Computed values

CdPb3Se3Te [R3m]
functional: PBEsol
lowest optical phonon at the zone centre (negative if imaginary): 32.00 cm⁻¹
mean electronic relative permittivity: 13.38
long-wavelength refractive index (mean over directions): 3.658

rhombohedral tetraaluminium tricarbide, -2.4% uniaxial strain parallel to [11-20]
functional: PET-OMAD-S (machine-learned potential)
energy relative to the unstrained cell: 5.355 meV/atom
uniaxial stress, positive in tension: -6.357 GPa

Ga7N3Sb2As2 [P1]
functional: LDA
remark: doubtful: it includes the strain energy of another functional's geometry
energy of mixing from Ga7N3As4 and Ga7N3Sb4 in the R3 structure: 16.98 meV/atom

rhombohedral MgHgO2 [#166], +2.4% strain along the [0001] axis, no transverse cell relaxation
functional: rev-vdW-DF2
energy relative to the unstrained cell: 9.159 meV/atom
uniaxial stress, positive in tension: 9.169 GPa

Li3Al [Fm-3m]
functional: PBEsol
density: 1.199 g/cm³
mean distance to the nearest neighbour: 2.780 Å
lattice constant a: 6.421 Å
mean distance from the Li site to its 8 nearest neighbours: 2.780 Å

rhombohedral Zr3N2 [#166], -1.2% uniaxial strain parallel to [1-100]
functional: PBEsol
lowest optical phonon at the zone centre (negative if imaginary): 108.9 cm⁻¹

tetragonal SrMgZnN2 [#107]
functional: vdW-DF-cx
density of states within about 0.2 eV of the Fermi level: 0.052 states/eV per atom

orthorhombic Cd5Se3Te2 [#44], ε_biax = -1.6% in the (010) plane
functional: HSE06
calculated band gap: 1.3 eV
observed: CdSe0.6Te0.4 (hexagonal, P63mc): band gap = 1.55 eV (film, optical absorption)